First-principles data

crystal	space group	case	experiment	theory	remark	result
CsKRbIrH₆	No. 216	-	-	r²SCAN	-	volume 16.7 Å³/atom
TaNb2V2Mo	Cmmm	-	-	MACE-MPA-0 (machine-learned potential)	-	bulk modulus 198 GPa
Lu-Rh-Ni compound Lu₃RhNi₂	No. 123	-	-	vdW-DF2	-	formation energy -0.70 eV/atom
BaCu₂HfTe₄ (barium copper hafnium telluride)	No. 23	-	-	r²SCAN	-	formation energy -0.78 eV/atom
In₂AlAs₃ (indium aluminum arsenide)	No. 20	-	-	r²SCAN	-	electron effective mass 0.06 m_e
ordered Cs₀.₅Rb₀.₅Mg₀.₇₅Cd₀.₂₅P	No. 42	-	-	GGA-PBEsol	-	hole mass (harmonic mean over directions) 0.679 m_e; shear modulus (Hill average) 17.33 GPa; Young's modulus (Hill average) 41.77 GPa; highest zone-centre vibration of the computed cell 318.0 cm⁻¹; energy of mixing from CsRbMg2P2 and CsRbCd2P2 in the P4mm structure -5.241 meV/atom; Poisson's ratio (Hill average) 0.205
Ga₇P₅Sb₂	No. 160	-	-	HSEsol	-	calculated smallest direct gap 0.452 eV
ordered Ga₀.₅Al₀.₅AsSb₂	No. 8	-	-	SCAN+rVV10	-	density of states within about 0.2 eV of the Fermi level 0.215 states/eV per atom
Ca-Au-Li compound CaAuLi	No. 44	-	-	PET-OMAD-S (machine-learned potential)	-	shear modulus (Hill average) 17.05 GPa; Young's modulus (Hill average) 44.97 GPa; Poisson's ratio (Hill average) 0.319; longitudinal speed of sound in a polycrystal 3.172 km/s; transverse speed of sound in a polycrystal 1.636 km/s; elastic Debye temperature 197.0 K
ScVO₄ (scandium vanadium oxide)	No. 13	-	-	GGA-PBEsol	-	electron effective mass 2.98 m_e
Co-Rh compound CoRh₇	No. 225	-	-	HSE06	not the ground state	volume 13.5 Å³/atom
Cs3Br2I	P-3m1	-	-	SevenNet-0 (machine-learned potential)	-	lowest optical phonon at the zone centre (negative if imaginary) 30.50 cm⁻¹
BeHg3S4	I-42m	+1% biaxial strain in the (001) plane, other dimensions held	-	GGA-PBEsol	without LO-TO splitting	highest zone-center phonon 486 cm-1
Hf₅Ga₂C₃ (hafnium gallium carbide)	No. 166	12 GPa	-	PET-OMAD-S (machine-learned potential)	-	volume 14.2 Å³/atom
RbAlSi	P63/mmc	-	-	GGA-PBEsol	-	bulk modulus 33 GPa
ordered Rb₀.₅Cs₀.₅ZnAs	No. 164	-	-	GGA-PBEsol	-	hole mass (harmonic mean over directions) 0.074 m_e; shear modulus (Hill average) 22.90 GPa; Young's modulus (Hill average) 55.98 GPa; elastic constant C11 90.84 GPa; elastic constant C12 27.16 GPa
CoPdSi (cobalt palladium silicide)	No. 216	lattice fixed to that of IrPdSi	-	r²SCAN	-	density of states within about 0.2 eV of the Fermi level 0.558 states/eV per atom; mean Fermi velocity 4.896 10⁵ m/s; spin polarisation near the Fermi level -58.00 %; largest spin moment on one atom 0.572 μB; Drude plasma energy (mean over directions) 5.340 eV; resistivity times mean free path, ρλ (mean over directions) 10.32 10⁻¹⁶ Ω m²
PbSb2O6-type CaSb2O6	P-31m	-3% biaxial strain in the (0001) plane	-	GGA-PBEsol	-	strain normal to the (0001) plane 3.183 %
NbWTe₄ (niobium tungsten telluride)	No. 8	-	-	LDA	-	density of states within about 0.2 eV of the Fermi level 0.388 states/eV per atom
V-Mn-Ru compound VMnRu₂	No. 123	-	-	HSE06	-	magnetic moment 1.03 μB/atom
Ca₃MgAs₂N₆	No. 1	-	-	PET-OMat-S (machine-learned potential)	-	transverse speed of sound in a polycrystal 3.593 km/s; elastic Debye temperature 488.3 K
VWMoSi6	Fmm2	-	-	TM	-	volume 13.0 Å³/atom
V-Rh compound VRh	No. 65	(100) biaxial strain, ε = +1.5%	unstrained VRh (P4/mmm): volume = 13.58 Å³/atom (diffraction)	r²SCAN	-	volume 13.6 Å³/atom
Lu-Co-Ga compound LuCo₄Ga	No. 216	-	-	LDA	doubtful	volume 12.3 Å³/atom
TlPN₂	No. 227	-	-	r²SCAN	-	formation energy -0.17 eV/atom
W-Rh-Al compound WRhAl	No. 151	-	-	GGA-PBEsol	-	elastic constant C33 430.1 GPa; elastic constant C44 64.46 GPa; Poisson's ratio (Hill average) 0.388; longitudinal speed of sound in a polycrystal 5.098 km/s; transverse speed of sound in a polycrystal 2.185 km/s; elastic Debye temperature 302.0 K
InGa₆N₇ (indium gallium nitride)	No. 160	-	-	r²SCAN	doubtful: two programs disagree under PBEsol	formation energy -0.53 eV/atom
Au5Pd	R32	-	-	SevenNet-l3i5 (machine-learned potential)	without LO-TO splitting	highest zone-center phonon 122 cm-1
Ca₃SiO	No. 74	(001) biaxial strain, ε = +2%	unstrained Ca3SiO (Imma): band gap = 0.87 eV (powder, diffuse reflectance)	HSE06	-	calculated band gap 0.58 eV
AgCuF₆ (silver copper fluoride)	No. 148	(11-20) biaxial strain, ε = -1.2%	-	SevenNet-0 (machine-learned potential)	-	lowest optical phonon at the zone centre (negative if imaginary) 47.95 cm⁻¹
Pd-In-Hf compound Pd₂InHf	No. 123	-	-	GGA-PBEsol	-	formation energy -0.65 eV/atom
RbMg₄P₂As	No. 123	-	-	PET-OMat-S (machine-learned potential)	without LO-TO splitting	highest zone-center phonon 339 cm-1